Calculated properties

RbKMoCl4Br2 [C2], -1.2% uniaxial strain parallel to [001] / MACE-MPA-0 (machine-learned potential) / volume per atom: 31.6 Å^3/atom
LaAgSeSO8 [P3m1], biaxial ε_∥ = -1.2%, (0001) plane / r2SCAN / volume per atom: 15.6 Å^3/atom
HgSb2SeSCl2 [Cm], biaxial ε_∥ = -1%, (100) plane / HSE06 / volume per atom: 30.9 Å^3/atom
D019 Fe3Ge [P63/mmc] / PBEsol / volume per atom: 11.5 Å^3/atom [experiment: volume 12.21 Å³/atom (diffraction)]